Computed values

[optB88-vdW] LiZrPdAl (space group F-43m, no. 216), Mg substituting for Li, 1 in 8: calculated largest spacing between adjacent energy levels near the Fermi level = 0.440 eV, calculated E_LUMO − E_HOMO = 0.000 eV
[TM] (100) MgHg2Te3 surface (space group Cmc21, no. 36), 6.9 Å film (remark: doubtful: it includes the strain energy of another functional's geometry): surface energy per unit area = 0.16 J/m^2
[r2SCAN-L] Nd2Pt2O7 (space group Fd-3m): max. atomic spin moment m_s = 2.776 Bohr magnetons
[r2SCAN+SOC] Nb2GaC (space group R-3m): DOS near E_F (about ±0.4 eV) = 0.454 states/eV per atom
[HSE06] (11-20) Ti4SiC2S surface (space group P-6m2, no. 187), 4.6 Å film: calculated bandgap energy = 0.00 eV
[GGA-PBEsol] Ti5Co4Al (space group P4/mmm, no. 123): single-crystal elastic constant C13 = 135.6 GPa, single-crystal elastic constant C33 = 197.0 GPa, single-crystal elastic constant C44 = 61.69 GPa, max. atomic spin moment m_s = 0.604 Bohr magnetons, Poisson's ratio (Hill) = 0.347, aggregate compressional wave velocity V_P = 6.066 km/s
[r²SCAN] Zr4NiGe (space group I422, no. 97), neutral vacancy on the Ge sublattice, 24-atom cell: DOS near E_F (about ±0.4 eV) = 1.115 states/eV per atom
[HSE06] (001) Ti2Ni3 surface (space group Cmcm, no. 63), 6.4 Å film: calculated bandgap energy = 0.00 eV
[r2SCAN+SOC] (010) Ga2PAs surface (space group P21/m, no. 11), 13.7 Å film: electron affinity χ = 4.30 eV
[SCAN+rVV10] (110) ScRh4 surface (space group I4/m, no. 87), 8.6 Å film (remark: doubtful: it includes the strain energy of another functional's geometry): surface energy per unit area = 3.02 J/m^2
[vdW-DF3-opt2] (010) YTaN2O surface (space group Pmc21, no. 26), 6.1 Å film: calculated smallest valence-to-conduction band gap at the same k-point = 2.055 eV; vs observed: bulk YTaN2O (alloy, Pnma): band gap = 2.1 eV (diffuse reflectance)
[r²SCAN] BaPtGa2 (space group R-3m, no. 166): ΔE_f = -0.75 eV per atom
[r²SCAN] CaY3Zr2N6 (space group C2/m, no. 12): smallest interatomic separation = 2.201 Å
[r2SCAN+SOC] Hf4Ti3CN6 (space group R3m, no. 160), S substituting for N (site 2 of 6), 5.56% S: DOS near E_F (about ±0.4 eV) = 0.345 states/eV per atom
[LDA] Ni2AuIn4 (space group R-3m), (10-11) surface, 7.2 Å film: calculated bandgap energy = 0.00 eV
[HSE06] (100) Pd3Cu7 surface (space group C2/m, no. 12), 12.9 Å film (remark: doubtful: it includes the strain energy of another functional's geometry): surface energy per unit area = 1.52 J/m^2
[HSE06] Ni3N (space group P6322), neutral Ni vacancy, 24-atom cell, N-rich (remark: doubtful: it includes the strain energy of another functional's geometry): formation energy E_f = 1.07 eV
[HSE06] MoB (space group C2/c, no. 15), Pt substituting for Mo, 1 in 14: substitutional energy = 2.03 eV
[GGA-PBEsol] Cu2HgGeS3Se (space group Cm, no. 8): Voigt–Reuss–Hill shear modulus = 27.47 GPa, isotropic Young's modulus in the Voigt–Reuss–Hill (VRH) scheme = 73.53 GPa, Poisson's ratio (Hill) = 0.338, aggregate compressional wave velocity V_P = 4.365 km/s, speed of sound (shear waves, polycrystal) = 2.157 km/s, Debye characteristic temperature from elastic data = 264.6 K
[r²SCAN] (11-20) BaSrPtSi surface (space group R3m, no. 160), 10.7 Å film: workfunction = 2.55 eV
[r²SCAN] (11-20) Sc2PAs surface (space group P63/mmc, no. 194), 7.5 Å film: electron affinity χ = 4.20 eV
[r²SCAN] BeCu2SiSe4 (space group I-42m, no. 121), Sb substituting for Se, 1 in 16: lattice parameter a = 5.329 Å, cell length c = 11.27 Å, mean dopant-site bond length (CN = 4) = 2.477 Å, relative variation of the volume per atom = 1.498 %
[SOGGA] CsYCdBr6 (space group P312), (11-20) surface, 3.6 Å film (remark: doubtful: it includes the strain energy of another functional's geometry): surface energy per unit area = 0.15 J/m^2
[HSE06] Hf2AgCu (space group P4mm, no. 99), neutral B at an interstitial site, 32-atom cell, from the pure elements (remark: doubtful: it includes the strain energy of another functional's geometry): formation energy E_f = 0.69 eV